{"formula": "FeCl2 (ferrous chloride)", "sg": "C2/m", "measured": "FeCl2 (hexagonal, R-3m): ordered moment 4.4 μB (for Fe, neutron diffraction)", "xc": "PBE+D2", "remark": "not the ground state", "largest on-site spin moment [μB]": 3.431}
{"formula": "MnTiO2Br2", "sg": "Pmm2", "case": "+2% biaxial strain in the (001) plane, other dimensions held", "xc": "vdW-DF", "largest on-site spin moment [μB]": 4.464}
{"formula": "AgCrO2", "sg": "P2/m", "xc": "rSCAN", "largest on-site spin moment [μB]": 2.788}
{"formula": "Mn2AgO4", "sg": "Fd-3m", "xc": "r2SCAN", "largest on-site spin moment [μB]": 3.630}
{"formula": "CeCu2SiGe", "sg": "I4mm", "xc": "LDA", "largest on-site spin moment [μB]": 0.389}
{"formula": "Zr4Co2In5", "sg": "P2/m", "xc": "PBE", "largest on-site spin moment [μB]": 0.000}
{"formula": "ZnCr2O4 (zinc chromite)", "sg": "I41/amd", "case": "+2.25% (001) biaxial strain", "xc": "LDA+U", "largest on-site spin moment [μB]": 2.442}
{"formula": "triphylite (lithium iron phosphate)", "case": "-1% (001) biaxial strain", "measured": "unstrained LiFePO4 (olivine, Pnma): ordered moment 3.93 μB (single crystal, for Fe, 10 K, single-crystal neutron diffraction)", "xc": "PBEsol", "remark": "not the ground state", "largest on-site spin moment [μB]": 3.579, "strain energy per atom [meV atom⁻¹]": 1.561, "half-trace of the in-plane stress tensor (compression negative) [GPa]": -2.111}
{"formula": "NaMn4Co3O12", "sg": "Im-3", "xc": "r2SCAN", "largest on-site spin moment [μB]": 3.330}
{"formula": "CdMnTe2", "sg": "P3m1", "case": "in the unit cell of CdZnTe2", "xc": "PBE", "largest on-site spin moment [μB]": 4.176}
{"formula": "RbFeBO3", "sg": "P212121", "xc": "r2SCAN", "largest on-site spin moment [μB]": 3.610}
{"formula": "SnNiSbF7", "sg": "Cmcm", "xc": "PBE+U", "largest on-site spin moment [μB]": 1.830}
{"formula": "MnBi2S4", "case": "two-dimensional (2D) nanosheet, biaxially strained in plane by -0.5%", "xc": "AM05", "largest on-site spin moment [μB]": 4.454}
{"formula": "ZnMnTe2", "sg": "Pmmm", "xc": "HSE06", "largest on-site spin moment [μB]": 4.357}
{"formula": "Mn2BiCl", "sg": "P3m1", "case": "at 1.5 GPa", "xc": "r2SCAN", "largest on-site spin moment [μB]": 4.232}
{"formula": "K3MoF6", "sg": "Fm-3m", "case": "at 10 GPa", "xc": "PBE", "largest on-site spin moment [μB]": 2.429}